Computed values

CdHgTe2 in P-4m2 by PBEsol => volume 34 A^3/atom
Ge3N4 in I-43d by PBEsol => formation enthalpy -0.1 eV/atom [expt.: Ge3N4 (phase not stated): formation enthalpy = -68.2 kJ/mol (298 K)]
SrPbTi2O6 in Fm-3m, uniaxial strain ∥ [111]: +1.5% by PBE => electron effective mass m* 0.64 m_0
RhCuAl4 in P4/mmm by r2SCAN => volume 16 A^3/atom
AuIn3 in P4/mmm by MACE-MPA-0 (machine-learned potential) (remark: doubtful: it relaxed to a cell whose proportions differ from the given one's by over 8%) => G_Hill 4.70 GPa, aggregate Young's modulus Y (VRH) 13.57 GPa, c11 46.54 GPa, c12 33.92 GPa, c13 37.12 GPa, c33 50.54 GPa
CuIn5S4Se4 in Cmm2, uniaxial strain ∥ [010]: -4.5% by r2SCAN => unit-cell parameter a 7.974 Å, lattice parameter b 7.829 Å, unit cell dimension c 11.62 Å, ρ 4.953 g/cc, mean nearest-neighbor separation 2.459 Å, minimum first-shell distance around In 2.448 Å
TaMoN in P3m1 by revPBE => DOS within ~0.2 eV of EF 0.655 states/eV per atom, ⟨vF⟩ 5.251 10⁵ m/s
Pr2CN2O2 in P-3m1, uniaxial strain ∥ [11-20]: +0.75% by PBEsol => unit-cell parameter a 3.854 Å, unit cell dimension c 8.202 Å, ρ 5.542 g/cc, mean nearest-neighbor separation 1.851 Å, minimum first-shell distance around Pr 2.312 Å, longest Pr bond length in the first coordination shell 2.319 Å [expt.: unstrained Pr2CN2O2 (P-3m1): a = 3.914, c = 8.332 Å (powder X-ray diffraction)]
Au2Bi in Fd-3m by PBE => DOS within ~0.2 eV of EF 0.237 states/eV per atom
ZrTiS4 in P-3m1, (0001) plane strained biaxially by -2.4% by HSE06 (remark: doubtful: the step to a band edge, which was taken from another method's bands, may not hold here) => calculated smallest valence-to-conduction band gap at the same k-point 1.179 eV
CuScO2 in P6_3/mmc, in the CuGaO2 lattice by PBE0 => calculated band gap 4.2 eV [expt.: unstrained CuScO2 (3-layer polytype, R-3m): optical gap = 3.88 eV (powder, UV-vis absorption spectra)]
MnZnO2 in Cm by rigid-ion Morse (force field) (remark: doubtful: it relaxed to a cell whose proportions differ from the given one's by over 8%) => volume 13 A^3/atom
Ir2GaPb in P-6m2 by PBE => volume 19 A^3/atom
PdPtSi2 in P2_1/m by PBE => volume 15 A^3/atom
In3Te4 in Fd-3m by PET-MAD-S 1.6 (machine-learned potential) => bulk modulus B 40 GPa
Sn3GeO8 in Pmmm, (001) in-plane biaxial strain of -1.5%, no out-of-plane cell relaxation by PET-OMat-S (machine-learned potential) => elastic strain energy 9.204 meV atom⁻¹, direction-averaged in-plane stress σip (positive for tension) -8.520 GPa
LaY3Al8 in P-4m2 by PBE => unit-cell parameter a 5.615 Å, unit cell dimension c 7.956 Å, ρ 4.114 g/cc, mean nearest-neighbor separation 2.942 Å
K2TiCl4Br2 in Imm2 by PBEsol => lowest optical-branch frequency at the BZ center (negative for an imaginary mode) -27.62 cm-1
CuRhAl in P3m1 by PBEsol => formation enthalpy -0.3 eV/atom
W7Nb in P-4m2, uniaxial strain ∥ [100]: +1.6% by PBE (remark: doubtful) => DOS within ~0.2 eV of EF 0.451 states/eV per atom
InAlO3 in R32 by r2SCAN => calculated smallest valence-to-conduction band gap at the same k-point 3.546 eV
Zn2SnSiO6 in R3 by PBEsol => formation enthalpy -1.9 eV/atom
NiCu in Cmmm, under 9 GPa pressure by PBE => volume 11 A^3/atom
HfNiSi4 in P2/c by MACE-MPA-0 (machine-learned potential) => lowest optical-branch frequency at the BZ center (negative for an imaginary mode) -91.44 cm-1